When the (110) face of Ga2Al3N5 in I4/mmm (8.2 Å thick film) is calculated with r2SCAN+rVV10, the calculated direct band gap is 2.494 eV. Measurements on Ga2Al3N5 (alloy, P63mc) find a band gap of 5.0 eV (film, 10 K, band-edge photoluminescence peak).
When CuBiSF2 in Cmcm is calculated with HISS+SOC, the calculated direct band gap is 3.353 eV.
We ran HSE12s+SOC on the (100) face of Cs2ZnSnTe4 in I-42m (13.5 Å thick film) and found that its calculated direct band gap is 1.724 eV.
We ran HISS on a free-standing 2D crystal of Sb2S2Te in R3m (2-layer stack) and found that its calculated direct band gap is 0.721 eV and its harmonic mean of the directional hole effective masses is 0.494 m_e.
We ran r2SCAN+D4 on BiSbSeTe2 in R-3m and found that its calculated direct band gap is 0.382 eV.
When Ga2Al3P3Sb2 in Imm2 is calculated with HSEsol, the calculated direct band gap is 1.474 eV.
We ran r2SCAN meta-GGA on Ga3TeSeS in Cm and found that its calculated direct band gap is 1.408 eV.
When Ga5PAs4 in I-4m2 is calculated with HSE06 hybrid DFT, the calculated direct band gap is 1.530 eV. Experimentally, Ga5PAs4 (alloy, F-43m) has a band gap of 1.62 eV (300 K).
We ran HISS on NaO2Cl in C2/c and found that its calculated direct band gap is 5.343 eV.
We ran HSE03 on the (11-20) surface of BeZn3S2Se2 in R3m (3.8 Å film) and found that its calculated direct band gap is 3.833 eV.
When Ag2GeS2Se in Cmc21 is calculated with HSE12s, the calculated direct band gap is 1.652 eV.
We ran GW (G0W0@PBE) on a free-standing 2D crystal of Pb2CdO2Cl2 in C2/m (1 monolayer) and found that its calculated direct band gap is 5.053 eV.